orthorhombic IIn in Cmcm was studied in PET-OMat-S (machine-learned potential), where its volume equals 39.1 Å³/atom. As measured, it has a volume of 37.35 Å³/atom (diffraction).